DFT results

tetragonal ScMn5Sn2C2 (I4/mmm), under biaxial strain of -0.75% in the (110) plane
functional: DFT (PBE)
magnetization M: 1.53 μB/atom

monoclinic NiFe (C2/m)
functional: revTPSS
magnetization M: 1.68 μB/atom
expt.: NiFe (alloy, Fm-3m): saturation moment per atom 1.64 μB (magnetic induction)

tetragonal MnFe3 (P4/mmm), (100) plane strained biaxially by +3%, remaining dimensions unchanged
functional: optB88-vdW
magnetization M: 1.84 μB/atom

cubic Mn4SnN4 (P-43m), cell parameters taken from Cu4SnN4
functional: DFT (PBE)
remark: doubtful
magnetization M: 0.84 μB/atom